Simulation summary

Crystal & Symmetry & Case & experimental value & Method & Remark & Average volume per atom [A^3/atom] \\
\hline
rock-salt CaTe & Fm-3m & under an applied pressure of 6 GPa & CaTe (Fm-3m) at ambient pressure: volume 31.93 Å³/atom (diffraction) & r²SCAN+D3(BJ) & - & 28.5 \\
alpha-Ta2C & P-3m1 & -1.2% biaxial strain in the (0001) plane & unstrained Ta2C (P-3m1): volume 13.77 Å³/atom (293 K, diffraction) & PET-MAD-S 1.6 (machine-learned potential) & - & 13.6 \\
Sr2NI & R-3m & - & volume 26.69 Å³/atom (150 K, diffraction) & PET-OMAD-S (machine-learned potential) & - & 26.0 \\
ZnTe & F-43m & - & volume 28.22 Å³/atom (diffraction) & DFT (LDA) & - & 27.0 \\
In2SbP & P-4m2 & - & - & DFT-PBEsol & - & 29.8 \\
3C-SiC & - & [110] axis strained uniaxially by +2% & unstrained SiC (F-43m): volume 10.35 Å³/atom (diffraction) & DFT (r2SCAN) & - & 10.5 \\
RbO3I & R3m & - & RbO3I (Pm-3m): volume 18.47 Å³/atom (diffraction) & DFT (r2SCAN) & - & 18.6 \\
PbZnS2 & P63mc & - & - & PET-OMat-S (machine-learned potential) & - & 27.0 \\
δ-HfN & - & - & volume 11.53 Å³/atom (diffraction) & DFT (r2SCAN) & - & 11.6 \\
InAlP2 & P-4m2 & +1.6% biaxial strain in the (100) plane & - & PET-OMat-S (machine-learned potential) & - & 24.0 \\
WRu2Al & Fm-3m & - & - & DFT (r2SCAN) & - & 14.1 \\
Mo & Im-3m & - & volume 15.59 Å³/atom (diffraction) & DFT (r2SCAN) & - & 15.6 \\
ferroelectric NaNO2 & - & (010)-plane biaxial strain: -0.5% & unstrained NaNO2 (Imm2): volume 13.00 Å³/atom (30 K, diffraction) & MACE-MPA-0 (machine-learned potential) & - & 13.9 \\
PdNiSn2 & P-3m1 & - & - & PET-OMat-S (machine-learned potential) & - & 19.1 \\
cristobalite-like BPO4 & - & (100)-plane biaxial strain: +3% & unstrained BPO4 (I-4): volume 10.38 Å³/atom (diffraction) & DFT (r2SCAN) & - & 11.2 \\
TlBiSe2 & R-3m & - & - & DFT-PBEsol & - & 28.8 \\
InAlN2 & P3m1 & - & - & PET-MAD-S 1.6 (machine-learned potential) & - & 12.9 \\
BeSnS2 & P3m1 & - & - & DFT (LDA) & - & 20.8 \\
Ta & Im-3m & -0.5% biaxial strain in the (001) plane & unstrained Ta (Im-3m): volume 18.01 Å³/atom (diffraction) & PET-MAD-S 1.6 (machine-learned potential) & - & 18.1 \\
Ca3SnN & Pm-3m & - & - & DFT-PBEsol & - & 22.7 \\
AlH3 & R-3c & - & AlH3 (Pnnm): volume 9.52 Å³/atom (293 K, diffraction) & DFT (LDA) & - & 7.7 \\
alpha-LiAlO2 & - & under an applied pressure of 3 GPa & LiAlO2 (P41212) at ambient pressure: volume 10.52 Å³/atom (diffraction) & PBE+D4 & - & 7.9 \\
rock-salt ScS & Fm-3m & [001] axis strained uniaxially by +1.6% & unstrained ScS (Fm-3m): volume 17.23 Å³/atom (diffraction) & PET-MAD-S 1.6 (machine-learned potential) & - & 17.9 \\
SnSi3 & P3m1 & +1% biaxial strain in the (0001) plane & - & GFN1-xTB (tight binding) & - & 24.5 \\
SrZn2N2 & P-3m1 & - & - & rVV10 & - & 14.0 \\
GaInN2 & P-4m2 & - & - & PET-OMat-S (machine-learned potential) & - & 13.8 \\
AlB2-type YB2 & P6/mmm & at 6 GPa & YB2 (P6/mmm) at ambient pressure: volume 12.12 Å³/atom (diffraction) & MACE-MPA-0 (machine-learned potential) & - & 11.5 \\
LiNi2Si & Fm-3m & - & - & DFT-PBEsol & - & 10.3 \\
W & Im-3m & - & volume 15.85 Å³/atom (diffraction) & AM05 & - & 15.6 \\
Zr2VN3 & P-3m1 & - & - & DFT-PBE & doubtful & 11.0 \\
TaTiC & R3m & - & - & DFT-PBEsol & - & 13.3 \\
HfZrC2 & P4/mmm & - & - & MACE-MPA-0 (machine-learned potential) & - & 12.9 \\